DFT results

B₆LiSi in No. 74 / MPB, on r2SCAN+rVV10 with the gap of HSE06 (remark: the shortest wavelength that was tried) / shortest anomalous-dispersion wavelength λ_min of a waveguide 648 nm
MoSi₄Ti in No. 123, spin-orbit: if heavy / r²SCAN / phonon-limited resistivity at 300 K along the most conductive direction (r2SCAN, with any spin-orbit correction) 19.95 μΩ·cm / maximum-to-minimum directional resistivity ratio from r2SCAN with any spin-orbit coupling correction 1.55 / Ziman resistivity ρe-ph at T = 77 K (r²SCAN plus SOC correction, if any) 2.37 μΩ·cm / phonon-limited TCR at 300 K (r2SCAN, including any SOC correction) 0.397 % per K / τ_Drude (300 K, r2SCAN, SOC-corrected where applicable) 10.7 fs / plasma frequency (r2SCAN, with any SOC correction) 4.49 eV
F₃OTa in No. 71 / HSE06 / calculated minimum vertical gap between the valence and conduction bands 4.49 eV
CaPt3O6 in Cmmm / r²SCAN / ΔHf -1.24 eV atom⁻¹
ferroelectric LiNbO₃ / HSE06 / V/N 10.5 Å3/atom; vs experiment: volume = 10.62 Å³/atom (293 K, diffraction)
WNiB2 in C2/m / r2SCAN, with independent particles / extinction coefficient k of the film at 193 nm 2.11 / refractive index n of the film at 193 nm 2.05 / thickness for OD 3 at 193 nm 50 nm
Ca₂Na₇Pd in No. 63, (010) facet / r²SCAN / surface energy σ 0.24 J/m²
Cu₁₅FeS₃₆Zn₂₀ in No. 156 / r²SCAN / total magnetic moment per atom 0.05 Bohr magnetons per atom
AlFeN₂ in No. 115, (118) facet / r²SCAN / ionization energy 4.52 eV
Ag₃Cr₇O₁₂ in No. 193 / r2SCAN+U / density ρ 5.96 g/cm^3 / ΔE vs. competing phases 53 meV atom⁻¹
FeZnGa2 in P42/mnm / r²SCAN / compression modulus 95 GPa
BeGa₂O₄ in No. 148 / r²SCAN (remark: without LO-TO splitting) / maximum zone-center phonon frequency (no LO-TO splitting) 844 cm⁻¹